DFT results

compound; symmetry; functional; result; measured
Cr1 P4 Ru1; No. 10; r²SCAN; net magnetic moment 0.00 μB/atom; -
alpha-Pb3V2O8; C2; r²SCAN; "electronic permittivity 5.00; lowest optical vibration at Γ 41 cm⁻¹; highest vibration at Γ, with the longitudinal shift 901 cm⁻¹; mean frequency of the polar vibrations 66 cm⁻¹"; -
In1 Ir1 Ru1 Ti1; No. 166; r²SCAN; net magnetic moment 0.00 μB/atom; -
Bi2 K4 Zn1; No. 166; r2SCAN+rVV10; volume 43.7 Å³/atom; Bi2 K4 Zn1 (C2221): volume = 40.82 Å³/atom (293 K, diffraction)
Co6 Mg1 P4; No. 187; r²SCAN; "width of the hyperbolic range of photon energy 0.00 eV; chroma C* 6; lightness L* 76; redness a* 1; yellowness b* 6; share of sunlight that a flat surface absorbs 49 %"; -
Bi2 Hf1 O8 W1; No. 5; r2SCAN, of the electrons alone, at long wavelengths; "refractive index 1.880; birefringence 0.147"; -
Al3 Ir4 Zn1; No. 229; r²SCAN; "phonon-limited resistivity at 300 K along the best direction in r2SCAN 2.27 μΩ cm; ratio of the highest to the lowest resistivity by direction in r2SCAN 1; phonon-limited resistivity at 77 K by Ziman's formula in r2SCAN 0.32 μΩ cm; rise of the phonon-limited resistivity with temperature at 300 K in r2SCAN 0.381 % per K; Drude lifetime of the electrons at 300 K in r2SCAN 65.5 fs; plasma energy in r2SCAN 5.74 eV"; -
monoclinic Li3InCl6; C2/m; r2SCAN+rVV10; net magnetic moment 0.00 μB/atom; -